{"compound": "rock-salt RbBr", "space_group": "Fm-3m", "system": "at 1 GPa", "experimental value": "RbBr (rocksalt, Fm-3m) at ambient pressure: band gap 7.4 eV", "method": "r2SCAN meta-GGA", "theoretical Eg [eV]": 5.05}
{"compound": "Sc3C2Br", "space_group": "P-3m1", "system": "same cell size and shape as Sc3C2Cl", "method": "GW (G0W0 from PBE)", "theoretical Eg [eV]": 0.83}
{"compound": "GaN", "space_group": "P63/mmc", "experimental value": "GaN (phase not stated): band gap 3.5 eV (direct, at low temperature)", "method": "HSE06@PBE", "theoretical Eg [eV]": 2.46}
{"compound": "Au2CuSn3", "space_group": "P63/mcm", "system": "(0001) plane strained biaxially by +3%, remaining dimensions unchanged", "method": "DFT (PBE)", "theoretical Eg [eV]": 0.00}
{"compound": "BaAg2S2", "space_group": "P-3m1", "method": "GW (G0W0 from PBE)", "theoretical Eg [eV]": 1.64}
{"compound": "LaSc2RuO6", "space_group": "R3", "system": "+2.25% shear deformation between [0001] and [1-100]", "method": "r2SCAN meta-GGA", "theoretical Eg [eV]": 0.52}
{"compound": "Hf2ZrSe4Te2", "space_group": "C2/m", "method": "rVV10", "theoretical Eg [eV]": 0.00}
{"compound": "anatase TiO2", "system": "+1% biaxial strain parallel to (001)", "experimental value": "unstrained TiO2 (anatase, I41/amd): band gap 3.2 eV", "method": "PBE0", "theoretical Eg [eV]": 4.26}
{"compound": "ordered W0.5Mo0.5Te2", "system": "sheet", "method": "PBE0@PBE", "theoretical Eg [eV]": 2.25}
{"compound": "MoTe2", "system": "sheet", "method": "HSE06@PBE", "theoretical Eg [eV]": 1.62}
{"compound": "stishovite (SiO2)", "system": "+1.2% shear deformation between [100] and [001]", "experimental value": "unstrained SiO2 (P42/mnm): optical gap 8.75 eV (single crystal, 290 K, optical absorption threshold)", "method": "DFT (PBEsol)", "theoretical Eg [eV]": 5.15}
{"compound": "ordered In0.5Al0.5P0.5Sb0.5", "space_group": "Pmm2", "system": "+4.5% shear deformation between [010] and [100]", "method": "DFT (PBE)", "theoretical Eg [eV]": 0.19}
{"compound": "GeBiInTe4", "system": "sheet, -1.2% uniaxial strain along the shortest lattice vector", "method": "WC", "remark": "doubtful: the gap is so narrow that the bands may be crossed or inverted", "theoretical Eg [eV]": 0.07}
{"compound": "CdHgAsI", "space_group": "R3m", "system": "+2.25% biaxial strain parallel to (11-20)", "method": "DFT (PBE)", "theoretical Eg [eV]": 0.00}
{"compound": "Ba4PdO6", "space_group": "R-3c", "system": "+1.6% biaxial strain in the (10-10) plane", "method": "LAK", "theoretical Eg [eV]": 1.63}
{"compound": "rock-salt ZrN", "space_group": "Fm-3m", "system": "+3% biaxial strain in the (110) plane", "experimental value": "unstrained ZrN (NaCl type, Fm-3m): band gap 0 eV (a metal, no gap)", "method": "DFT (PBEsol)", "theoretical Eg [eV]": 0.00}